Calculated properties

DFT (r2SCAN) run on monoclinic KLiTiS3 (C2/c) finished: formation energy = -1.6 eV atom⁻¹
DFT (r2SCAN) run on PbZrO3 (Amm2) finished: formation energy = -2.7 eV atom⁻¹
r²SCAN+rVV10 run on tetragonal Fe2Ga5Cl9 (I4mm) finished: formation energy = -0.9 eV atom⁻¹
r²SCAN+rVV10 run on orthorhombic CsNa2Sb (Pmmn) finished: formation energy = -0.6 eV atom⁻¹
DFT-PBE run on rhombohedral europium hydride chloride (EuHCl) (R-3m) finished: formation energy = -1.5 eV atom⁻¹
r²SCAN+U run on tetragonal CoMnO2 (I-42d) finished: formation energy = -1.6 eV atom⁻¹
DFT-PBE run on NaAlH4 (C2/m) finished: formation energy = -0.1 eV atom⁻¹; vs experimental value: NaAlH4 (I41/a): formation enthalpy -113 kJ/mol, or -0.1952 eV/atom
DFT (r2SCAN) run on Ir2Se2IBr (Pmc21) finished: formation energy = -0.3 eV atom⁻¹
DFT (r2SCAN) run on cubic Cr2MoN4 (Fd-3m) finished: formation energy = -0.6 eV atom⁻¹
DFT-PBE run on tetragonal La4Pb2Br (I-42d) finished: formation energy = -0.8 eV atom⁻¹
DFT (r2SCAN) run on monoclinic Na3Co2SiO6 (C2/m) finished: formation energy = -1.9 eV atom⁻¹
DFT (r2SCAN) run on Sc4Hf4Ni2Al9 (P-6m2) finished: formation energy = -0.5 eV atom⁻¹